Compound	Symmetry	experimental value	Functional	Computed Eg [eV]
TiGeO4	P2/c	-	HSE06 hybrid DFT	3.94
Zr3Ca2O8	C2/m	-	r2SCAN0	6.61
SnAu2CdS4	C2/m	-	HSE06 hybrid DFT	0.95
TlCs2As3P4	Cmc21	-	DD-r2SCANH with spin-orbit coupling	2.10
Hf2La2O5S2	I4/mmm	-	DD-r2SCANH with spin-orbit coupling	3.90
AlLiSe2	P-4m2	AlLiSe2 (Pna21): band gap 3.6 eV (powder, optical band gap)	r2SCAN+rVV10	2.85
SnCs5As2P	P21/c	-	HSE06 hybrid DFT	1.27
Zn4CdRb2As4	Cmcm	-	HSE06 hybrid DFT	0.85
Be2MgS3	R3m	-	GW (G₀W₀@r2SCAN)	4.45
Zn3Au4Mg	R3	-	r2SCAN meta-GGA	0.00
LiY3ZnAs4	R3m	-	HSE06 hybrid DFT	0.00
Ga5Mn13Cu6Te24	C222	-	r2SCAN+rVV10	0.00
Na2CaMg3Al2S8	P1	-	DD-r2SCANH	5.68
RuNOF3	Aea2	-	HSE06 hybrid DFT	3.27
W7AlLiSi13N28	R3	-	HSE06 hybrid DFT	2.90
Cd7MgTe16	P-4	-	HSE06 hybrid DFT	1.50
PbGe3O8	Cmmm	-	r2SCAN meta-GGA	1.06
AlIrSi	Aea2	-	an optimally tuned hybrid with spin-orbit coupling	0.88
Os3MoB4	P-6m2	-	r2SCAN meta-GGA	0.00
InTaRu2	Fm-3m	-	HSE06 hybrid DFT	0.40
TiPbO3	R3m	-	r2SCANh	3.35
CdMg3Sb4	P21	-	HSE06 hybrid DFT	1.06
LiBiO2	Pmn21	-	HSEsol	2.08
Al3GaN4	P3m1	Al3GaN4 (alloy, P63mc): band gap 5.2 eV (film, doped, 295 K, photoluminescence)	HSE06 hybrid DFT	4.74